AlB2-type HfB2 / GGA-PBEsol / cell length a 3.127 Å / c 3.447 Å / mass density 11.38 g/cm^3 / mean nearest-neighbour distance 2.036 Å; vs expt.: a = 3.142, c = 3.476 Å (hexagonal), density = 11.19 g/cm³ (hexagonal, theoretical density)
2H-SnS2 (P-3m1), +2% biaxial strain in the (0001) plane / HSEsol / calculated VBM–CBM gap 1.8 eV; vs expt.: unstrained SnS2 (hexagonal, P-3m1): band gap = 2.3 eV
rock-salt MgS, +1.5% shear strain between [110] and [001] / GGA-PBEsol / Voigt–Reuss–Hill shear modulus 54.94 GPa / Young's modulus (Voigt–Reuss–Hill average) 133.5 GPa / strain-induced change in total energy 0.665 meV per atom / shear stress τ 0.812 GPa / polycrystalline Poisson's ratio ν (Hill average) 0.215
rutile SnO2 (P42/mnm), +1% uniaxial strain along [001] / GGA-PBEsol (remark: without LO-TO splitting) / highest Γ-point phonon frequency 731 cm⁻¹; vs expt.: unstrained SnO2 (rutile (cassiterite), P42/mnm): highest zone-centre phonon = 773 cm⁻¹ (Raman)
BeO (P42/mnm) / GGA-PBE / energy relative to wurtzite 11.52 meV per atom
trigonal MoTi2CN2 (P3m1) / GGA-PBEsol (remark: without LO-TO splitting) / highest Γ-point phonon frequency 677 cm⁻¹
Heusler AlCu2Zr (Fm-3m) / MACE-MPA-0 (machine-learned potential) / bulk modulus B 135 GPa
tetragonal ordered RuGe0.5Si0.5 (P4/mmm) / MACE-MPA-0 (machine-learned potential) / C44 74.92 GPa / polycrystalline Poisson's ratio ν (Hill average) 0.346 / longitudinal acoustic velocity (polycrystalline average) 6.611 km/s / polycrystalline shear wave velocity 3.206 km/s / Debye temperature Θ_D from the average sound velocity 453.8 K
MoSi2-type Ti2Pd (I4/mmm) / GGA-PBEsol / phonon-limited basal-plane resistivity at 300 K 13.85 μΩ cm / ρ_c (phonon-limited, 300 K) 18.00 μΩ cm / EPC constant λ 0.284 / 300 K electron mean free path 7.991 nm
tetragonal ordered InP0.75As0.25 (P-4m2) / GGA-PBEsol (remark: without LO-TO splitting) / highest Γ-point phonon frequency 321 cm⁻¹
cubic Al2RuTi (F-43m) / GGA-PBE / calculated VBM–CBM gap 0.4 eV
tetragonal ordered AlP0.5Sb0.5 (P-4m2), at 2 GPa / PBE+D3 / harmonic mean of the directional hole effective masses 0.246 m0
Cu3Au-type Ir3Zr / LDA+SOC / calculated VBM–CBM gap 0.0 eV
tetragonal InBN2 (P-4m2) / GW (G₀W₀@PBEsol) / calculated VBM–CBM gap 1.7 eV
tetragonal Al2Os (I4/mmm), +1% biaxial strain in the (110) plane / PBEsol on HSE06 bands+SOC / direction-averaged μ_e at 300 K 95.90 cm²/(V s) / average electron mobility in the strained plane at 300 K 99.46 cm²/(V s) / electron mobility μ_e normal to the strain plane at 300 K 88.78 cm²/(V s)
tetragonal Al3Nb (I4/mmm), on the lattice of CuAl3 / GGA-PBEsol (remark: doubtful) / phonon-limited basal-plane resistivity at 300 K 25.21 μΩ cm / ρ_c (phonon-limited, 300 K) 24.07 μΩ cm / EPC constant λ 0.075 / 300 K electron mean free path 40.95 nm
tetragonal ordered AlSb0.25As0.75 (I-42m) / GGA-PBE / E_form -0.4 eV per atom
T2-MgAl2C2 (P-3m1) / PBE+D3(BJ) / volume per atom 11 Å³/atom; vs expt.: volume = 11.49 Å³/atom (298 K, diffraction)
HfNiSi (F-43m) / GGA-PBEsol / cell length a 5.720 Å / mass density 9.413 g/cm^3 / mean nearest-neighbour distance 2.477 Å / minimum first-shell coordination distance d_min of Hf 2.477 Å / d_max from Hf to its first coordination shell 2.477 Å
zinc-blende InP (F-43m), -1% uniaxial strain along [111] / SCAN / calculated VBM–CBM gap 1.0 eV; vs expt.: unstrained InP (cubic (-43m), F-43m): band gap = 1.35 eV
rhombohedral CaCN2 (R-3m) / GW (G₀W₀@PBE) / calculated smallest valence-to-conduction band gap at the same k-point 6.191 eV
L12 Ni3Si, -1.6% uniaxial strain along [111] / GGA-PBEsol (remark: doubtful) / resistivity ρ at 300 K 36 μΩ cm; vs expt.: unstrained Ni3Si (Pm-3m): resistivity = 80 μΩ cm (295 K, lower end of the range 80–90 quoted in a review's table)
hcp Sn (P63/mmc) / r²SCAN / volume per atom 27 Å³/atom; vs expt.: Sn (I41/amd): volume = 27.05 Å³/atom (diffraction)
GaIn2 (Fm-3m) / WC (remark: doubtful) / average Fermi velocity 11.20 10⁵ m/s